DFT results

With DFT-r2SCAN, we obtain for Lu2TiTa2Si4 (space group P41) a G of 104 GPa and a Young's modulus of 254 GPa.
Calculations on AuI (gold(I) iodide) (space group P3221) with DFT-r2SCAN yield a G of 4 GPa and a Young's modulus of 10 GPa.
Calculations on Ca2HfZr2C3O2 (space group I4/mmm) with DFT-r2SCAN yield a G of 131 GPa and a Young's modulus of 312 GPa.
With DFT-r2SCAN, we obtain for V4Os (space group R-3m) a G of 88 GPa and a Young's modulus of 235 GPa.
With DFT-r2SCAN, we obtain for Sr6Ni2MnMo3O18 (space group P-1) a G of 51 GPa and a Young's modulus of 138 GPa.
With DFT-r2SCAN, we obtain for WFeSi (space group F-43m) a G of 136 GPa and a Young's modulus of 347 GPa.
With r2SCAN+D4, we obtain for Ga2CrTe3 (space group R3m) a G of 8 GPa and a Young's modulus of 23 GPa.
With r2SCAN+rVV10, we obtain for α-magnesium sesquicarbide a G of 49 GPa and a Young's modulus of 126 GPa.
With r2SCAN+U+rVV10, we obtain for La2Cu3O6 (space group Cmmm) a G of 60 GPa and a Young's modulus of 157 GPa.
With DFT-r2SCAN, we obtain for Hf5Ge3 (space group P63/mcm) a G of 83 GPa and a Young's modulus of 208 GPa.
With r2SCAN+rVV10, we obtain for β-Y2Si2O7 (space group C2/m) a G of 61 GPa and a Young's modulus of 162 GPa. When Y2Si2O7 (C2/m) is measured, the shear modulus is 65 GPa and the Young's modulus is 170 GPa.
Calculations on Ga3Al2O6(AsO4) (space group C2/m) with r2SCAN+rVV10 yield a G of 44 GPa and a Young's modulus of 119 GPa.
With DFT-PBEsol, we obtain for Be2Co4Al2O11 (space group C2/c) a G of 117 GPa and a Young's modulus of 296 GPa.
Calculations on Mn3N (space group Cmmm) with DFT-r2SCAN yield a G of 82 GPa and a Young's modulus of 198 GPa.
Calculations on YSn2O3Cl (space group P4/nmm) with DFT-r2SCAN yield a G of 33 GPa and a Young's modulus of 79 GPa.
With DFT-r2SCAN, we obtain for Li8Sr8Mg2Ga8Al13SiN31 (space group P1) a G of 84 GPa and a Young's modulus of 206 GPa.